{"formula": "Mg₂HgF₆", "sg": "Pbcn, orthorhombic", "xc": "HSE", "calculated smallest direct gap [eV]": 4.71}
{"formula": "LiBaInSb₂", "sg": "I4̄m2, tetragonal", "xc": "HSE", "calculated smallest direct gap [eV]": 0.60}
{"formula": "Mn₂VO₃(PO₄)", "sg": "Cm, monoclinic", "xc": "r2SCAN+U", "calculated smallest direct gap [eV]": 1.61}
{"formula": "Mn₂ScTaO₆", "sg": "R3, rhombohedral", "xc": "HSE", "calculated smallest direct gap [eV]": 4.22}
{"formula": "RbTaSe₃", "sg": "R3m, rhombohedral", "xc": "HSE", "calculated smallest direct gap [eV]": 0.62}
{"formula": "CsClO₄", "sg": "P4/nbm, tetragonal", "xc": "HSE", "calculated smallest direct gap [eV]": 7.45}
{"formula": "BaHf(BO₃)₂", "sg": "R3̄, rhombohedral", "xc": "HSE", "calculated smallest direct gap [eV]": 6.61}
{"formula": "Ra₂BiI", "sg": "R3̄m, rhombohedral", "xc": "HSE", "calculated smallest direct gap [eV]": 1.44}
{"formula": "Na₃B₃O₄(OH)₄", "sg": "Cc, monoclinic", "xc": "HSE", "calculated smallest direct gap [eV]": 6.82}
{"formula": "FeOCl-type TiNI", "xc": "HSE", "calculated smallest direct gap [eV]": 0.54}
{"formula": "K₃VO₄", "sg": "Pmn2₁, orthorhombic", "xc": "GGA-PBE", "calculated smallest direct gap [eV]": 3.85}
{"formula": "Li3ZnAlS4", "sg": "P21", "xc": "r2SCANh", "calculated smallest direct gap [eV]": 4.86, "ρ_calc [g/cm³]": 2.40, "E_compound − E_competing phases [meV/atom]": 33}
{"formula": "Mg₄CdS₅", "sg": "R3̄m, rhombohedral", "xc": "HSEsol", "calculated smallest direct gap [eV]": 3.43, "ρ_calc [g/cm³]": 3.46, "E_compound − E_competing phases [meV/atom]": 30}
{"formula": "PbIBr", "sg": "Pnma, orthorhombic", "xc": "HSE", "calculated smallest direct gap [eV]": 3.41}
{"formula": "K₂PdClF₃", "sg": "P1, triclinic", "xc": "HSE", "calculated smallest direct gap [eV]": 3.86}
{"formula": "NaMoS₂", "sg": "P1̄, triclinic", "xc": "HSE", "calculated smallest direct gap [eV]": 1.51}
{"formula": "CsIr(PO₄)₂", "sg": "C2/m, monoclinic", "xc": "HSE", "calculated smallest direct gap [eV]": 1.52, "ρ_calc [g/cm³]": 4.56}
{"formula": "Si₂O₃(SO₄)", "sg": "C2, monoclinic", "xc": "HSE", "calculated smallest direct gap [eV]": 7.56, "ρ_calc [g/cm³]": 2.22, "E_compound − E_competing phases [meV/atom]": -22}
{"formula": "Rb₂ThBr₆", "sg": "Fm3̄m, cubic", "xc": "r2SCAN+rVV10", "calculated smallest direct gap [eV]": 4.40}
{"formula": "GeO₂", "sg": "Pnma, orthorhombic", "xc": "HSE", "calculated smallest direct gap [eV]": 4.64, "measured": "GeO2 (rutile, P42/mnm): band gap 4.68 eV (10 K, optical absorption)"}
{"formula": "Li2MgF4", "sg": "P4122", "xc": "HSE", "calculated smallest direct gap [eV]": 10.12}
{"formula": "Sr₂CuO₃", "sg": "Immm, orthorhombic", "xc": "r²SCAN", "calculated smallest direct gap [eV]": 1.23, "measured": "optical gap 1.5 eV (roughly, the absorption edge, at an unstated temperature)"}
{"formula": "BeAlBO₄", "sg": "Pc, monoclinic", "xc": "HSE", "calculated smallest direct gap [eV]": 8.06, "ρ_calc [g/cm³]": 3.08, "E_compound − E_competing phases [meV/atom]": 49}
{"formula": "Hg₂SiTe₄", "sg": "I4̄, tetragonal", "xc": "HSE", "calculated smallest direct gap [eV]": 1.27}